Computed values

At the WC level, the (010) surface of MgPb2SSe2 (Imm2) (11.8 Å film) shows an ionization potential (IP) of 4.26 eV.
According to GGA-PBEsol, hexagonal intermetallic Ti6ZnBi (P-6m2) (remark: doubtful: the average over energy may be far from the value at the Fermi level itself, and can even change the other way) has a density of states N(E) averaged over approximately E_F ± 0.4 eV of 1.208 states/eV per atom.
According to HSE06 hybrid DFT, monoclinic Ta2Nb2Cr6CoNi (P2/m) has a density of states N(E) averaged over approximately E_F ± 0.4 eV of 0.865 states/eV per atom.
According to HSEsol, rhombohedral Rb2MoWBr12 (rubidium molybdenum tungsten bromide) (R-3m) has a calculated band gap E_g of 0.57 eV.
According to r2SCAN meta-GGA, a (100)-oriented tetragonal DyRuAsO surface (P4/nmm) (4.0 Å film) has an ionization potential (IP) of 4.32 eV.
According to GGA-PBEsol, monoclinic intermetallic MnCo4Pd (P2/m) has a lattice parameter a of 4.370 angstrom, a b lattice parameter of 2.565 angstrom, a c-axis lattice parameter of 6.202 angstrom, a crystal density of 9.489 g/cm3, an average nearest-neighbor distance of 2.440 angstrom and a β (conventional cell) of 91.15 degrees.
According to r2SCAN meta-GGA, neutral Sn on the Au site (Sn_Au) (4-fold site) in orthorhombic intermetallic Ba2Au3Zn4Sn (C222) (30-atom cell, from the pure elements) has a formation energy E_f of 0.14 eV.
At the r2SCAN meta-GGA level, the (10-10) surface of Ti5Ru (P63/mmc) (9.4 Å film) shows a density of states N(E) averaged over approximately E_F ± 0.2 eV of 1.274 states/eV per atom.
According to MS-PBEl, Mg2CoWO6 (R3) has a maximum local spin moment of 2.641 μ_B.
At the r2SCAN meta-GGA level, tetragonal KLiSe (potassium lithium selenide) (P4/nmm) shows a volume per atom of 24.3 Å³/atom. In the lab, it shows a volume of 24.62 Å³/atom (diffraction).
According to GGA-PBEsol, monoclinic Pd3Te4 (palladium telluride) (C2/m) has a formation energy per atom of -0.37 eV per atom.
According to GGA-PBEsol, a (001) thin film of intermetallic Pt2SnBi (about 15 Å thick ({10-10} on the underlying hexagonal axes), with As for the outermost Bi) has an average nearest-neighbor distance of 2.707 angstrom, a height difference Δz between the highest and lowest atoms of 12.48 angstrom and a substituent–host nearest-neighbor distance in the film of 2.646 angstrom.